DFT results

- La2O2Bi2Se3S, sheet: revPBE+D3(BJ) calculated energy gap 0.75 eV
- rhombohedral ordered In0.2Ga0.8P0.6As0.4 (R3m, rhombohedral), under biaxial strain of +2% in the (10-10) plane: DFT (PBEsol) calculated energy gap 0.38 eV
- cubic NaCsGeCl6 (F-43m, cubic): DFT (PBE) calculated energy gap 1.57 eV
- trigonal Mg2Cd4Se3Te3 (P3m1, trigonal): HSE06 hybrid DFT calculated energy gap 1.45 eV
- rhombohedral RbLuSe2 (R-3m, rhombohedral), shear strain of +4.5% between the [11-20] and [1-100] directions: HSE06@PBE calculated energy gap 2.78 eV
- cubic NiS (nickel monosulfide) (Fm-3m, cubic), uniaxially strained by +3% along [111]: DFT-LDA calculated energy gap 0.00 eV [measured: unstrained NiS (hexagonal NiAs-type, low-temperature phase, P63/mmc): band gap = 0.15 eV (single crystal, optical reflectivity)]
- trigonal CdSnPbCl6 (P312, trigonal): r2SCAN meta-GGA calculated energy gap 2.17 eV
- Mg2SnGeO6 (R3), +2% biaxial strain in the (11-20) plane, other dimensions held: DFT (PBE) calculated energy gap 1.99 eV